Calculated properties

Task: estimate the PW91 result for GaSb<sub>3</sub>N<sub>4</sub> (space group P-43m, no. 215).
Answer: density of states within about 0.2 eV of the Fermi level 0.432 states/eV per atom

Task: estimate the HSE06@PBE result for monoclinic GaAlO<sub>3</sub> ([010], [001] shear strain component = +1.8%).
Answer: computed band gap 5.2 eV
In experiments on GaAlO3 (alloy, R-3c), the band gap is 6.45 eV (film, XPS energy-loss onset).

Task: estimate the GW (G₀W₀@PBE) result for CsRbSnF6 (space group P3m1) (+2% biaxial strain in the (10-10) plane).
Answer: computed smallest direct gap 9.277 eV

Q: What does DFT (PBEsol) give for α-MoSi2 (space group I4/mmm) (at 3 GPa)?
A: The lowest optical phonon at the zone centre (negative if imaginary) is 285.6 cm⁻¹.

Q: What does LAK give for C15 MgCu<sub>2</sub> (at 5 GPa)?
A: The density of states within about 0.2 eV of the Fermi level is 0.408 states/eV per atom.

Q: What does PET-OMat-S (machine-learned potential) give for Mn2PtPd2Ni3 (space group Pmm2)?
A: The lowest optical phonon at the zone centre (negative if imaginary) is 103.6 cm⁻¹.

Q: What does DFT (PBE) give for TaNb3O8 (space group Pmmm)?
A: The lattice constant a is 2.915 Å, the lattice constant b is 7.021 Å, the lattice constant c is 7.026 Å, the density is 6.785 g/cm³, the mean distance to the nearest neighbour is 2.028 Å and the shortest distance from O to its first shell of neighbours is 2.011 Å.

Q: What does DFT (PBEsol) give for LiMnVF6 (space group P42nm) (-2.25% biaxial strain in the (110) plane)?
A: The volume is 11 Å³/atom.
In the lab, unstrained LiMnVF6 (P42nm) shows a volume of 11.72 Å³/atom (293 K, diffraction).

Q: What does DFT (PBE) give for Pb2SnTiO6 (space group P4mm) (-1.2% uniaxial strain along [110])?
A: The computed band gap is 2.0 eV.

Q: What does DFT-LDA give for MgCu<sub>3</sub>O<sub>4</sub> (space group P-43m, no. 215) (at 16 GPa)?
A: The net magnetic moment is 0.0 μB/atom.

Q: What does DFT (PBE) give for HfRhGe (space group P-62m) (at 2 GPa)?
A: The density of states within about 0.2 eV of the Fermi level is 0.649 states/eV per atom.

Task: estimate the DFT (PBE) result for ordered NbAs<sub>0.5</sub>P<sub>0.5</sub> (space group Imm2, no. 44) ((001)-plane biaxial strain: +1%).
Answer: lowest optical phonon at the zone centre (negative if imaginary) 152.3 cm⁻¹

Q: What does MACE-MPA-0 (machine-learned potential) give for YTaO4 (space group P-4m2) (at 6 GPa)?
A: The volume is 11 Å³/atom.
Experimentally, YTaO4 (P2/c) at ambient pressure has a volume of 12.22 Å³/atom (diffraction).

Q: What does DFT (PBE) give for MgMnSe2 (space group P-4m2) (remark: doubtful)?
A: The hole mass (harmonic mean over directions) is 1.364 m_e.

Q: What does DFT (PBE) give for a free-standing 2D crystal of NbSe<sub>2</sub> (uniaxially strained by +1% along a shortest lattice vector)?
A: The mean distance to the nearest neighbour is 2.612 Å, the height between the outermost atoms is 3.349 Å, the shortest distance from Nb to its first shell of neighbours is 2.612 Å, the longest distance from Nb to its first shell of neighbours is 2.621 Å and the transverse strain in the plane is -0.364 %.

Task: estimate the rSCAN result for FePt2Au (space group P4/mmm) (remark: not the ground state).
Answer: density of states within about 0.2 eV of the Fermi level 0.634 states/eV per atom, mean Fermi velocity 3.995 10⁵ m/s, spin polarisation near the Fermi level -58.73 % and largest spin moment on one atom 3.419 μB

Q: What does PW91 give for Sn<sub>2</sub>ZrTiO<sub>6</sub> (space group Fm-3m, no. 225)?
A: The hole mass (harmonic mean over directions) is 0.381 m_e.

Task: estimate the MACE-MPA-0 (machine-learned potential) result for CaMg<sub>3</sub>H<sub>8</sub> (space group Immm, no. 71) (at 1.5 GPa).
Answer: volume 11 Å³/atom

Q: What does r2SCAN meta-GGA give for MoPt2-type VNi<sub>2</sub> (+2% axial strain along [100] at fixed cross-section)?
A: The lowest optical phonon at the zone centre (negative if imaginary) is 184.5 cm⁻¹.

Task: estimate the DFT (PBE) result for InGa3P4 (space group R3m).
Answer: mean electron effective mass 0.09 m_e

Task: estimate the WC result for half-Heusler TiPtGe (space group F-43m, no. 216) (+1.6% biaxial strain in (001), no Poisson relaxation) (remark: doubtful).
Answer: mean electron effective mass 0.54 m_e

Q: What does DFT (PBEsol) give for NaHZnSiO<sub>4</sub> (space group P2<sub>1</sub>2<sub>1</sub>2<sub>1</sub>, no. 19) (+2.25% biaxial strain in (100), no Poisson relaxation)?
A: The mean electron effective mass is 0.44 m_e.

Q: What does DFT (PBE) give for BaCaTi<sub>2</sub>O<sub>6</sub> (space group P4mm, no. 99) (uniaxial strain ε = +1% along [110]) (remark: doubtful)?
A: The mean electron effective mass is 0.70 m_e.

Task: estimate the DFT-LDA result for TiTaCo<sub>6</sub> (space group P4/mmm, no. 123).
Answer: volume 11 Å³/atom

Q: What does rev-vdW-DF2 give for h-BN (space group P6<sub>3</sub>/mmc, no. 194) (+3% biaxial strain in (0001), no Poisson relaxation)?
A: The mean distance to the nearest neighbour is 1.493 Å, the shortest distance from B to its first shell of neighbours is 1.493 Å and the longest distance from B to its first shell of neighbours is 1.493 Å.

Task: estimate the DFT-LDA result for Cu (space group Fm-3m).
Answer: elastic constant C44 95.32 GPa
In the lab, it shows a C44 of 75.4 GPa (at room temperature, by averaging published measurements, on single crystals).

Task: estimate the HSE06@PBE result for a sheet of SnS.
Answer: computed smallest direct gap 1.899 eV

Task: estimate the HSEsol result for InAsNi<sub>2</sub>O<sub>6</sub> (space group R3, no. 146).
Answer: net magnetic moment 0.0 μB/atom

Task: estimate the CHGNet 0.3.0 (machine-learned potential) result for Ga<sub>3</sub>AlSb<sub>3</sub>As (space group Amm2, no. 38) ((001)-plane biaxial strain: +1.2%).
Answer: volume 28 Å³/atom

Q: What does DFT (PBEsol) give for HfGeO<sub>4</sub> (space group Pmmm, no. 47) (at 5 GPa)?
A: The hole mass (harmonic mean over directions) is 1.894 m_e.

Q: What does r2SCAN meta-GGA give for defect chalcopyrite ZnGa2S4 (space group I-4) (-1% biaxial strain in the (001) plane)?
A: The computed band gap is 3.0 eV.

Task: estimate the r²SCAN0 result for Pb<sub>3</sub>SnTi<sub>2</sub>O<sub>9</sub> (space group Pmm2, no. 25) ((010)-plane biaxial strain: +3.6%).
Answer: computed smallest direct gap 4.301 eV